DFT results

With LDA, we obtain for cubic BaCl2 (Fm-3m) a polycrystalline shear modulus in the Voigt-Reuss-Hill approximation of 13.56 GPa, a VRH Young's modulus of 36.58 GPa, a stiffness matrix element C11 of 63.21 GPa, a stiffness matrix element C12 of 29.08 GPa, a stiffness matrix element C44 of 11.61 GPa and a Poisson's ratio (Voigt–Reuss–Hill average) of 0.349.
With PET-OMat-S (machine-learned potential), we obtain for TiNiSi (F-43m) a volume of 14.5 A^3/atom. Measurements on TiNiSi (Pnma) find a volume of 13.19 Å³/atom (diffraction).